According to r2SCAN meta-GGA, Hf3InN (Pmmm) has a crystal density of 12.27 g/cm^3, an average nearest-neighbor distance of 2.390 angstrom, a lattice constant a of 3.303 angstrom, a unit-cell parameter b of 4.314 angstrom, a lattice parameter c of 6.311 angstrom and an average of the 2 shortest interatomic distances from the Hf site of 2.213 angstrom.
At the DD-PBE0 level, Na4Br2IClF4 (Amm2) shows a calculated energy gap of 4.99 eV.
According to optB86b-vdW, Ga2Al2As3Sb (C2) ((001) biaxial strain, ε = -1%) has an atomic volume of 24.4 Å³ per atom.
According to r2SCAN+rVV10, Pd2S2IBr3 (Pm) has an atomic volume of 23.8 Å³ per atom.
According to DFT (PBEsol), Sr2OPo (P4/nmm) has an atomic volume of 27.3 Å³ per atom.
At the r2SCAN meta-GGA level, TaRhNiMn (I-4m2) (remark: not the ground state) shows a density of states within about 0.2 eV of the Fermi energy of 0.654 states/eV per atom, a Fermi velocity averaged over the Fermi surface of 3.546 10⁵ m/s, a spin polarization P close to the Fermi level of -40.19 % and a largest local spin magnetic moment μ_spin of 3.671 Bohr magnetons.
According to r2SCAN meta-GGA, Ga4P3As (P3m1) (+1% biaxial strain in the (11-20) plane, other dimensions held) has an average nearest-neighbor distance of 2.390 angstrom, a minimum distance from P to its nearest neighbors of 2.384 angstrom and a distance from P to its farthest first-shell neighbor of 2.393 angstrom.
According to r2SCAN meta-GGA, MgCdSi2Sb2P2 (C2) (remark: doubtful) has a total (electronic + ionic) dielectric constant of 13.1.
According to GAM, Ba2AuO3 (Immm) has a density of states within about 0.2 eV of the Fermi energy of 0.090 states/eV per atom.
According to r2SCAN meta-GGA, Hf3TiRh2 (P4mm) ((001) biaxial strain, ε = -2.25%) (remark: without LO-TO splitting) has a highest Γ-point phonon frequency of 276 cm^-1.
At the rVV10 level, Hf3Te2 (I4/mmm) (remark: without LO-TO splitting) shows a highest Γ-point phonon frequency of 163 cm^-1.
According to rVV10, CoC2N2S2 (C2/m) (at 0.5 GPa) has a largest local spin magnetic moment μ_spin of 0.783 Bohr magnetons. Experimentally, CoC2N2S2 (C2/m) at ambient pressure has an ordered moment of 3.018 μB (for Co, 1.5 K, powder neutron diffraction).
According to DFT (PBEsol), W2AlSi3 (P4mm) has a phonon-induced electrical resistivity parallel to the basal plane at 300 K of 17.49 micro-ohm cm, a phonon-limited resistivity along the c axis at 300 K of 57.00 micro-ohm cm, an electron-phonon coupling strength λ of 0.243 and an electronic mean free path ℓ at 300 K of 8.698 nm.
At the r2SCAN meta-GGA level, Cu2ZnSnS2Se2 (Fmm2) shows a min. optical phonon freq. at Γ (imag. as negative) of 63.53 cm^-1, an average lattice thermal conductivity at 300 K of 7.431 W/m-K and an average lattice thermal conductivity of the isotopically pure crystal at 300 K of 7.535 W/m-K.
According to HSE06 hybrid DFT, MgAg2SiSe4 (I-42m) (-1.5% uniaxial strain parallel to [001]) has a calculated energy gap of 1.80 eV.
At the DFT (PBEsol) level, wurtzite CdSe (P6_3mc) ((11-20) biaxial strain, ε = -0.5%) shows a ΔE vs. the undeformed cell of 0.352 meV per atom and a ⟨σ∥⟩ (tension positive) of -0.333 GPa.